At the hybrid DFT (HSE06) level, rhombohedral InAl<sub>4</sub>P<sub>4</sub>Sb [R3m] shows a theoretical E<sub>g</sub> of 0.96 eV. According to HSE12, hexagonal SrPt<sub>5</sub> [P6/mmm] has a mean density of states in a window of roughly ±0.2 eV centred on E<sub>F</sub> of 0.439 states/eV per atom. At the MGGAC level, monoclinic FrRbKH<sub>3</sub> [C2/m] shows a theoretical E<sub>g</sub> of 3.25 eV. At the hybrid DFT (HSE06) level, monoclinic Cu<sub>2</sub>ZnSiS<sub>3</sub>Te [Cm] shows a ΔE<sub>f</sub> of -0.56 eV per atom. At the r2SCAN+SOC level, orthorhombic ditungsten nitride [Pmmn] shows a mean density of states in a window of roughly ±0.2 eV centred on E<sub>F</sub> of 0.322 states/eV per atom. According to DFT (r2SCAN), monoclinic Mg<sub>6</sub>Ga<sub>3</sub>Si<sub>2</sub>Ge [C2] (-2.4% biaxial strain parallel to (001), zero out-of-plane strain) has an average nearest-neighbour interatomic distance of 2.539 Å, a shortest Mg–X distance (X in the first shell) of 2.630 Å and a longest Mg bond length in the first coordination shell of 2.905 Å. According to AM05, orthorhombic Ni<sub>5</sub>Al [Cmmm] (-4.5% uniaxial strain parallel to [001]) has a net magnetic moment μ of 0.21 μB per atom. According to rVV10, trigonal W<sub>2</sub>V<sub>2</sub>SSe<sub>7</sub> [P3m1] has a net magnetic moment μ of 0.15 μB per atom. According to WC, tetragonal Cd<sub>2</sub>Cu [P4/mmm] has a mean density of states in a window of roughly ±0.2 eV centred on E<sub>F</sub> of 0.234 states/eV per atom. According to MS-PBEl, monoclinic Ti<sub>2</sub>TaVC<sub>2</sub> [Cm] has an atomic volume of 12.8 Å³/atom. At the DFT (PBEsol) level, L12 Ni3Sn [Pm-3m] shows a theoretical E<sub>g</sub> of 0.00 eV. Experiment gives Ni3Sn (P63/mmc) a band gap of 0 eV (metallic, no gap). According to vdW-DF3-opt2, BaSrBi10 [C2/m] has a mean density of states in a window of roughly ±0.4 eV centred on E<sub>F</sub> of 0.538 states/eV per atom.